Computed values

Ba2SnTaO6 in P4/mmm; MACE-MPA-0 (machine-learned potential); GH: 71.53 GPa; Hill Young's modulus EH: 173.1 GPa; second-order elastic constant C11: 222.9 GPa; second-order elastic constant C12: 56.98 GPa; second-order elastic constant C13: 46.65 GPa; second-order elastic constant C33: 161.2 GPa
cubic perovskite KMnF3; PBEsol (remark: not the ground state); largest single-site spin moment (m_max): 4.460 μ_B [experiment: ordered moment 5 μB (perovskite, for Mn)]
SrMgH4 in Cmc21; HSE06@PBE; computed Eg: 3.8 eV
HfBiCl, ultrathin sheet, biaxially strained in plane by +1%; PBE; lowest q = 0 optical phonon frequency ν_opt (minus sign if imaginary): 35.32 cm-1
Mg2ZnO3 in P-3m1, -2% biaxial strain in the (0001) plane; WC; computed Eg: 3.5 eV
Mg3SeTe2 in Imm2; PBEsol; lattice parameter a: 4.441 Å; lattice parameter b: 13.32 Å; lattice constant c: 6.245 Å; calculated density: 3.660 g/cm3; average nearest-neighbor distance: 2.648 Å; minimum distance from Mg to its nearest neighbors: 2.577 Å
w-BN, +2.4% [1-100] uniaxial strain; PBE; lowest q = 0 optical phonon frequency ν_opt (minus sign if imaginary): 469.1 cm-1; mean electronic dielectric constant ε∞: 4.641; direction-averaged n(0): 2.154 [experiment: unstrained BN (F-43m): electronic permittivity 4.46; unstrained BN (zincblende, F-43m): refractive index 2.1 (300 K)]
Ba2TiRuO6 in Pmm2; revTPSS; magnetization M: 0.1 μB/atom
B4N3P in Pmm2, +3.6% [010] uniaxial strain; GFN1-xTB (tight binding); strain energy per atom: 15.97 meV atom⁻¹; uniaxial normal stress (compression negative): 18.88 GPa
TlBiSe2 in R-3m, 3 GPa; r2SCAN; mean atomic volume: 28 Å3/atom
Zn3CdSnSiO8 in R3m; PBEsol; computed lowest direct bandgap: 1.074 eV
La2CrNiO6 in R-3; PBE+U; magnetization M: 0.0 μB/atom
Ta2O5 in Pmmn, biaxial ε∥ = +1.5%, (100) plane; PBE; harmonic average of the effective mass of holes over crystal directions: 2.586 m_e; strain energy per atom: 5.981 meV atom⁻¹; mean in-plane stress σ∥ (positive = tensile): 4.556 GPa
TiSnO4 in Cmmm; SevenNet-l3i5 (machine-learned potential); mean atomic volume: 12 Å3/atom
WMoO6 in P4/mmm; SevenNet-0 (machine-learned potential); second-order elastic constant C44: 57.03 GPa; ν (Hill average): 0.282; longitudinal wave speed cL in a polycrystal: 8.157 km s⁻¹; transverse elastic wave velocity in the polycrystal: 4.493 km s⁻¹; Debye temperature derived from elastic moduli: 613.6 K
PtAu in P4/mmm, biaxial ε∥ = +1%, (110) plane; PBE; mean density of states in a window of roughly ±0.2 eV centred on EF: 0.799 states/eV per atom; avg. Fermi velocity vF: 4.881 10⁵ m/s; strain energy per atom: 0.760 meV atom⁻¹; mean in-plane stress σ∥ (positive = tensile): 0.564 GPa
Pb5Se2Te3 in C2/m; LDA (remark: doubtful: the gap is so narrow that the bands may be inverted); harmonic average of the effective mass of holes over crystal directions: 0.073 m_e
GeTiO3 in Pm-3m; PBEsol; incompressibility: 198 GPa
Ca3Ga8 in Immm, +2% (001) biaxial strain, out-of-plane dimension fixed; r2SCAN; mean density of states in a window of roughly ±0.4 eV centred on EF: 0.320 states/eV per atom; strain energy per atom: 6.679 meV atom⁻¹; mean in-plane stress σ∥ (positive = tensile): 2.314 GPa
WNb2C3 in P-3m1; PBE; lattice parameter a: 3.145 Å; lattice constant c: 7.695 Å; calculated density: 10.22 g/cm3; average nearest-neighbor distance: 2.212 Å; minimum distance from Nb to its nearest neighbors: 2.230 Å; maximum distance from Nb to its first-shell neighbors: 2.245 Å
Ta3VO10 in Pm, +2% biaxial strain in the (001) plane, other dimensions held; PBE (remark: doubtful); harmonic average of the effective mass of holes over crystal directions: 3.129 m_e
In3AsSb2 in Imm2, biaxial ε∥ = +0.75%, (001) plane; PET-OMAD-S (machine-learned potential) (remark: without LO-TO splitting); highest phonon wavenumber at q = 0 (without LO–TO splitting): 206 cm-1
Cu2CoSiS4 in I-42m, +1.6% biaxial strain in the (001) plane; r2SCAN; largest single-site spin moment (m_max): 2.369 μ_B; strain energy per atom: 2.890 meV atom⁻¹; mean in-plane stress σ∥ (positive = tensile): 1.771 GPa
α-LiFePO4, +1% (001) biaxial strain, out-of-plane dimension fixed; PBEsol; largest single-site spin moment (m_max): 3.588 μ_B; strain energy per atom: 1.152 meV atom⁻¹; mean in-plane stress σ∥ (positive = tensile): 2.345 GPa [experiment: unstrained LiFePO4 (olivine, orthorhombic, Pnma): ordered moment 4.09 μB (for Fe, quoted from earlier work)]
Mg2CrSO8 in Amm2; CHGNet 0.3.0 (machine-learned potential) (remark: without LO-TO splitting); highest phonon wavenumber at q = 0 (without LO–TO splitting): 1033 cm-1
Mg2Fe2SnSb in Pnma; PBE; magnetization M: 0.7 μB/atom
Ag3Cu3Sn2 in Pmm2, biaxial ε∥ = -1.5%, (100) plane; LDA (remark: doubtful); strain energy per atom: 3.443 meV atom⁻¹
RuB4 in Pnnm; PET-OMAD-S (machine-learned potential); mean atomic volume: 8 Å3/atom
EuRu4P12 in Im-3; r2SCAN; largest single-site spin moment (m_max): 6.652 μ_B
Li7SbO6 in R3, under +2.4% shear between [1-100] and [11-20]; PBEsol (remark: doubtful); harmonic average of the effective mass of holes over crystal directions: 4.015 m_e
CsRb3I2Br2 in I4/mmm; PBE; CBM effective mass: 0.38 m_e
Ta6GaSn in P-6m2; PET-OMat-S (machine-learned potential); lowest q = 0 optical phonon frequency ν_opt (minus sign if imaginary): -58.32 cm-1